DFT results

With rMS-RPBEl, we obtain for NaLiHgSiSe4 in I-4, tetragonal an atomic volume of 27 Å3/atom. With PBEsol, we obtain for YGaF6 in Fm-3m, cubic a static dielectric constant κ of 6. With PBEsol, we obtain for Zr2TaSiC4 in P3m1, trigonal a near-Fermi-level density of states (DOS, window half-width ≈ 0.2 eV) of 0.385 states/eV per atom, a Voigt–Reuss–Hill shear modulus of 50.62 GPa, an isotropic Young's modulus in the Voigt–Reuss–Hill (VRH) scheme of 138.2 GPa, an elastic modulus C11 of 258.1 GPa, an elastic modulus C12 of 115.5 GPa and an elastic modulus C13 of 122.0 GPa. Calculations on GaBP2 in P-4m2 (+1% uniaxial strain along [001]) with PBEsol yield a theoretical lowest direct bandgap of 0.656 eV. With HSE06, we obtain for ZrHf3Al2C2 in P3m1, trigonal a theoretical bandgap of 0.0 eV. Calculations on La6AsP3 in Cm, monoclinic with HSE06 yield an E_f of -1.4 eV/atom. Calculations on TaRh4Al5 in P4/mmm, tetragonal with PBEsol yield an E_f of -0.9 eV/atom. With PET-OMAD-S (machine-learned potential), we obtain for Ir2Au in I4/mmm, tetragonal an elastic modulus C44 of 99.80 GPa, a Poisson's ratio (Voigt–Reuss–Hill average) of 0.315, a speed of sound (longitudinal, polycrystalline) of 4.352 km/s, a polycrystalline shear wave velocity of 2.262 km/s and an elastic-constant Debye temperature TD of 305.3 K. With PET-MAD-S 1.6 (machine-learned potential), we obtain for W5Ru3 in P-4m2 an elastic modulus C44 of 70.20 GPa, a Poisson's ratio (Voigt–Reuss–Hill average) of 0.341, a speed of sound (longitudinal, polycrystalline) of 5.072 km/s, a polycrystalline shear wave velocity of 2.494 km/s and an elastic-constant Debye temperature TD of 337.2 K. Calculations on ZnAlBTe4 in I-4 with PBEsol yield a Voigt–Reuss–Hill shear modulus of 21.15 GPa, an isotropic Young's modulus in the Voigt–Reuss–Hill (VRH) scheme of 54.20 GPa, an elastic modulus C11 of 64.40 GPa, an elastic modulus C12 of 19.31 GPa and an elastic modulus C13 of 37.16 GPa. Calculations on Ba4O3 in P-43m, cubic with PET-OMat-S+D3(BJ) (machine-learned potential) yield a speed of sound (longitudinal, polycrystalline) of 3.212 km/s, a polycrystalline shear wave velocity of 1.590 km/s and an elastic-constant Debye temperature TD of 167.6 K. With HSE12s, we obtain for Zn2Si in Fm-3m, cubic (+2% biaxial strain parallel to (001)) a theoretical bandgap of 0.0 eV. With HSE06, we obtain for thortveitite-type scandium pyrogermanate a theoretical bandgap of 6.4 eV. With PET-OMat-S (machine-learned potential), we obtain for AgTlI2 in I4/mcm, tetragonal (P = 3 GPa) an atomic volume of 31 Å3/atom. As measured, AgTlI2 (I4/mcm) at ambient pressure has a volume of 33.30 Å³/atom (diffraction). With DD-RSH-CAM, we obtain for In2Al3GaAs4P2 in Cm, monoclinic (P = 2 GPa) a theoretical lowest direct bandgap of 1.622 eV. With HSE06, we obtain for YGeTe in P4/nmm, tetragonal a theoretical bandgap of 0.0 eV. With HSE06, we obtain for Sb3GaP4 in P3m1, trigonal an electron effective mass m* of 0.45 mₑ. Calculations on NaLaRuH6 in F-43m, cubic ([001], [110] shear strain component = +4.5%) with PBEsol yield an elastic strain energy of 2.254 meV/atom and a σ_shear of 1.531 GPa. Calculations on Al4SiGe3P4 in Cm, monoclinic with HSE06 yield an E_f of -0.4 eV/atom. Calculations on BaCu2GeS3Se in P1, triclinic with PET-MAD-S 1.6 (machine-learned potential) yield an E_f of -0.9 eV/atom. Calculations on Pd2AgZn in P4/mmm, tetragonal with r2SCAN yield a ρ(300 K) of 3 uOhm cm. With r2SCAN, we obtain for MgTiGa2 in P4/mmm (+1.6% uniaxial strain along [001], other dimensions held) (remark: without LO-TO splitting) a highest Γ-point phonon frequency of 323 cm^-1. With r2SCAN, we obtain for TiPtAuLi in I-4m2, tetragonal an E_f of -0.7 eV/atom. Calculations on Sc4PSb3 in Cmmm, orthorhombic with r2SCAN yield a lattice constant a of 8.174 angstrom, a unit cell dimension b of 11.51 angstrom, a c-axis lattice parameter of 4.044 angstrom, a mass density of 5.029 g/cm3 and a nearest-neighbor distance averaged over all atoms of 2.815 angstrom.